First-principles data

We ran DFT (r2SCAN) on chalcopyrite silver gallium sulfide and found that its calculated bandgap energy is 1.57 eV. Experimentally, it has a band gap of 2.55 eV (chalcopyrite).
When zinc-blende indium phosphide in F-43m is calculated with PET-MAD-S 1.6 (machine-learned potential), the average volume per atom is 25.7 Å^3/atom. Experimentally, it has a volume of 25.03 Å³/atom (diffraction).
We ran DFT (PBE) on the neutral Ga_Al defect in ordered Al0.5Ga0.5N in P3m1 (36-atom simulation cell) and found that its mean radial shift ⟨Δr⟩ of the defect's first neighbours (negative if inward) is 0.054 Å and its largest atomic shift in the host crystal is 0.061 Å.
We ran PET-OMat-S (machine-learned potential) on the Ga_Si defect (site 7 of 7) in ordered Ge0.125Si0.875 in Pm (1 of 28 replaced) and found that its ΔE_sub is 0.36 eV.
We ran DFT (PBEsol) on ordered Si0.5Ge0.2Sn0.3 in Cm and found that its mean Si–neighbor distance (4 nearest neighbors) is 2.449 Å.
We ran DFT (r2SCAN) on ordered Ta0.4Nb0.6C in R-3m and found that its DOS within ~0.4 eV of E_F is 0.332 states/eV per atom.
When the (100) surface of WMo in Cmmm (7.9 Å film) is calculated with rVV10, the DOS within ~0.2 eV of E_F is 1.318 states/eV per atom.
We ran DFT (LDA) on the neutral In_Al defect in In2AlP2Sb in Imm2 (30-atom supercell, elemental reference states) and found that its E_f is 0.47 eV.
When a 2D form of Sb2SeTe2 in R-3m (3L) is calculated with PBE+D4 (remark: doubtful), the ionization potential is 3.75 eV.
We ran DFT (PBEsol) on the (10-11) surface of GeBi2Se2Te2 in R-3m (3.6 Å film) and found that its E_surf is 0.39 J/m2.
We ran DFT (PBEsol) on chalcopyrite CuGaS2 in I-42d and found that its calculated smallest valence-to-conduction band gap at the same k-point is 0.710 eV. As measured, it has a band gap of 2.43 eV (chalcopyrite, 300 K).
When As3N5 in Imm2 is calculated with DFT (PBEsol), the density ρ is 5.385 g/cm^3, the average distance from each atom to its closest neighbor is 1.825 Å, the lattice parameter a is 2.854 Å, the cell parameter along the b axis is 13.70 Å, the lattice parameter c is 4.649 Å and the mean As–neighbor distance (4 nearest neighbors) is 1.853 Å.
When a (10-10) thin film of ZrN (zirconium nitride) (about 8 Å thick, with titanium in place of the outermost zirconium) is calculated with DFT (PBEsol), the DOS within ~0.2 eV of E_F is 0.366 states/eV per atom.
When Ir2Pd in I4/mmm (under -0.8% of biaxial strain in the (001) plane) is calculated with DFT (r2SCAN) (remark: doubtful: the average over energy may be far from the value at the Fermi level itself, and can even change the other way), the DOS within ~0.4 eV of E_F is 1.123 states/eV per atom.
We ran DFT (PBE) on W3Au5 in Im-3m and found that its average volume per atom is 17.2 Å^3/atom.
When YPtGe in F-43m is calculated with SCAN, the DOS within ~0.4 eV of E_F is 0.875 states/eV per atom.
We ran MACE-MPA-0 (machine-learned potential) on the (010) facet of LiZrNbCu in Pmm2 (10.9 Å slab) and found that its E_surf is 1.21 J/m2.
We ran DFT (r2SCAN) on Ti4Ni4GeSi3 in Pm (remark: doubtful: the average over energy may be far from the value at the Fermi level itself, and can even change the other way) and found that its DOS within ~0.4 eV of E_F is 0.478 states/eV per atom.
When strontium carbide-I is calculated with PET-MAD-S 1.6 (machine-learned potential), the average volume per atom is 19.1 Å^3/atom. As measured, it has a volume of 19.09 Å³/atom (diffraction).
We ran PBEsol+D3(BJ) on ordered Mg0.5Cd0.5Cl2 in C2/m and found that its m_e* is 0.43 m_e.
When the Al_Si defect in Si4GeC3 in P-43m (doped with 25% aluminum) is calculated with SCAN (remark: doubtful: the average over energy may be far from the value at the Fermi level itself, and can even change the other way), the DOS within ~0.4 eV of E_F is 0.207 states/eV per atom.
When AlInGa6P4As4 in P1 is calculated with DFT (PBEsol), the average volume per atom is 22.0 Å^3/atom.
When a 2D form of CdI2-type tin diselenide (3L) is calculated with HSE06@PBE, the conduction band minimum below the vacuum level is 5.10 eV. Measurements on SnSe2 (P-3m1) find an electron affinity of 5.18 eV (n-type).
When a neutral Cu interstitial in In7PAs6 in R3 (28-atom cell, from the pure elements) is calculated with BLYP+D3 (remark: doubtful: it includes the strain energy of another functional's geometry), the E_f is 2.53 eV.
When HfMoCN in P3m1 is calculated with DFT (PBE), the lowest zone-center optical phonon frequency (negative if imaginary) is 135.2 cm⁻¹.
We ran PBE+D3(BJ) on a 2D form of ordered GaSe0.25S0.75 in Cm (1 monolayer) and found that its energy of cleavage is 0.29 J/m2.
When a 2D form of CdI2 (cadmium iodide) in R3m (1 monolayer) is calculated with PBE+D3(BJ) (remark: doubtful), the m_h* (harmonic average over directions) is 2.062 m_e.
We ran DFT (r2SCAN) on the (11-20) facet of LaNiSnH2 in P6_3/mmc (8.9 Å slab) and found that its E_surf is 1.21 J/m2.
We ran DFT (r2SCAN) on ordered Sn0.25Ge0.75 in Pmn2_1 and found that its DOS within ~0.4 eV of E_F is 0.029 states/eV per atom.
We ran DFT (LDA) on the Si_Ga defect in In2GaAlAs4 in R3m (1 of 4 replaced) (remark: doubtful: it includes the strain energy of another functional's geometry) and found that its ΔE_sub is 1.20 eV.
When Sn2PtS4Se2 in P3m1 is calculated with PET-OMat-S+D3(BJ) (machine-learned potential), the compression modulus is 45 GPa.
When the neutral v_P defect (site 2 of 2) in Al6P5N in P31m (36-atom simulation cell) is calculated with DFT (PBEsol) (remark: doubtful), the net μ_spin per cell is 0.248 μB and the largest atomic spin magnetic moment is 0.013 μB.